KTlO (C2/m): calculated and measured properties

### Volume
| source | value | notes |
|---|---|---|
| experiment | 23.41 Å³/atom | diffraction |
| PBE | 24.81 Å³/atom | calculated |
| vdW-DF | 25.74 Å³/atom | calculated |
| N12 | 23.78 Å³/atom | calculated |
| r²SCAN+rVV10 | 22.7 Å³/atom | calculated |
| WC | 23.32 Å³/atom | calculated |
| MACE-MPA-0 (machine-learned potential) | 24.36 Å³/atom | calculated |
| HSE06 | 23.95 Å³/atom | calculated |
| vdW-DF2 | 26.14 Å³/atom | calculated |
| PBEsol | 22.98 Å³/atom | calculated |
| PET-OMat-S (machine-learned potential) | 24.92 Å³/atom | calculated |
| rev-vdW-DF2 | 23.4 Å³/atom | calculated |
| vdW-DF3-opt2 | 23.13 Å³/atom | calculated |
| optB86b-vdW | 23.18 Å³/atom | calculated |
| r2SCAN | 23.46 Å³/atom | calculated |